Calculations on CdNiPt2 (space group C2/m) (-0.5% biaxial strain in the (010) plane) with PBE yield a volume of 15.3 Å³ per atom. With PBE+U, we obtain for SrB2MnO6 (space group R-3) a volume of 11.3 Å³ per atom. Calculations on GeSi4 (space group R3m) (+1% uniaxial strain along [0001]) with SevenNet-0 (machine-learned potential) yield a volume of 21.1 Å³ per atom. Calculations on Co2Ni2SiGe3 (space group Pm) (-0.8% biaxial strain in the (001) plane) with PBEsol yield a volume of 12.5 Å³ per atom. Experiment gives NbLiO3 (R-3c) a volume of 10.29 Å³/atom (diffraction). Calculations on paraelectric NbLiO3 with PBEsol yield a volume of 10.6 Å³ per atom. Calculations on PtTiSe4 (space group P2/m) with rVV10 yield a volume of 22.7 Å³ per atom. Measurements on unstrained TiBaO3 (Amm2) find a volume of 12.87 Å³/atom (diffraction). Calculations on orthorhombic TiBaO3 (+1% biaxial strain in the (010) plane) with PBEsol yield a volume of 13.1 Å³ per atom. With PBEsol, we obtain for AlIn4BPAs5 (space group Cm) a volume of 24.0 Å³ per atom. With LDA, we obtain for HfZr3O8 (space group C222) (+1.5% biaxial strain in the (100) plane) a volume of 14.0 Å³ per atom. With PBEsol, we obtain for TaCrN2 (space group Cm) (remark: not the ground state) a volume of 10.9 Å³ per atom. Measurements on unstrained AlAs (F-43m) find a volume of 22.67 Å³/atom (diffraction). Calculations on wurtzite AlAs (space group P63mc) (+1.5% biaxial strain in the (0001) plane) with SevenNet-0 (machine-learned potential) yield a volume of 24.1 Å³ per atom. Calculations on WTa4N5 (space group P-6m2) (+2% uniaxial strain along [0001]) with rev-vdW-DF2 yield a volume of 10.7 Å³ per atom. Calculations on Ga4Te3Se (space group P-3m1) (P-3m1 order with 17% unlike pairs) with r2SCAN+D3(BJ) yield a volume of 29.0 Å³ per atom. With PBEsol, we obtain for HgCdSTe (space group P3m1) (-1% biaxial strain in the (0001) plane) a volume of 29.3 Å³ per atom. Calculations on Zn2Mg2CaBa (space group Amm2) with MACE-MPA-0 (machine-learned potential) yield a volume of 26.4 Å³ per atom. With PBEsol, we obtain for MgCd2Te3 (space group I-4m2) a volume of 33.9 Å³ per atom.